Formula, Symmetry, Case, Theory, Volume per atom [A^3/atom], measured
LiHfIrSi, F-43m, -, TPSS, 15, -
monoclinic FeSeO, #14, -, r2SCAN meta-GGA, 12, -
tetragonal NbNi2Al5, #139, -, r2SCAN meta-GGA, 14, -
monoclinic Ag8SbP2, #12, -, optPBE-vdW, 20, -
Pb2HgZn2Te5, R3m, -, r2SCAN meta-GGA, 36, -
tetragonal carbon diselenide, #136, at p = 0.5 GPa, rVV10, 28, -
wurtzite MgTe, P63mc, -, r2SCAN meta-GGA, 34, volume = 33.00 Å³/atom (diffraction)
Cu2SnSe2Te, Cmc21, at 0.5 GPa, DFT (PBEsol), 24, -
tetragonal Ca5Pb4Al, #123, at p = 1 GPa, r²SCAN+rVV10, 28, -
HfZr2Mg3, I4/mmm, -3% biaxial strain in the (110) plane, r2SCAN meta-GGA, 21, -
trigonal Sc2In3AlN6, #156, -, r2SCAN meta-GGA, 12, -
tetragonal GePbC, #109, -, PET-MAD-S 1.6 (machine-learned potential), 20, -
CsCl-type plutonium monosulphide, -, -, DFT-LDA, 18, PuS (Fm-3m): volume = 21.27 Å³/atom (diffraction)
monoclinic MgCdZnSe2S, #4, -, HSE06 hybrid DFT, 25, -
orthorhombic ZrNb2Ti3Ge2Si, #38, "biaxial ε_∥ = -2.4%, (010) plane", PET-OMat-S (machine-learned potential), 16, -
monoclinic ordered GaSe0.75S0.25, #8, "Cm-ordered, unlike-pair fraction 50%", rVV10, 25, -
tetragonal Co5CuGa4, #123, -, DFT (PBEsol), 11, -
tetragonal RuCu3Ga5, #119, at p = 20 GPa, r2SCAN meta-GGA, 14, -
AlAg3Cu4, Pmm2, -, PET-OMat-S (machine-learned potential), 14, -
trigonal RuRh, #164, uniaxial [11-20] strain of +1%, DFT (PBEsol), 13, -
orthorhombic V4Ni, #69, -, SevenNet-0 (machine-learned potential), 13, -
Ir5Ni, P4/mmm, -, DFT (PBEsol), 13, -
orthorhombic Ga4Al3P2As5, #44, -, GFN1-xTB (tight binding), 23, -
CsCl-type CoSi, Pm-3m, -1.5% biaxial strain in the (001) plane, r²SCAN+rVV10, 10, -
Cs2LiIrO6, Fm-3m, -, SOGGA11-X, 16, -
NiAgAs, F-43m, -, WC, 16, -
tetragonal Zr4FeIr3, #139, -, DFT (PBEsol), 17, -
Heusler TiRu2Si, -, uniaxial [110] strain of +1%, PET-OMat-S (machine-learned potential), 14, -
monoclinic C4H6N6O3, #15, "biaxial ε_∥ = -2.4%, (001) plane", HSE06+D3, 10, "unstrained C4H6N6O3 (C2/c): volume = 9.76 Å³/atom (100 K, diffraction)"
4H-germanium, -, -, r2SCAN meta-GGA, 23, Ge (Fd-3m): volume = 22.63 Å³/atom (diffraction)
tetragonal CaMgSn2Al, #119, -, optPBE-vdW, 26, -
MnBiNO, P4/nmm, at 12 GPa, r2SCAN meta-GGA, 13, -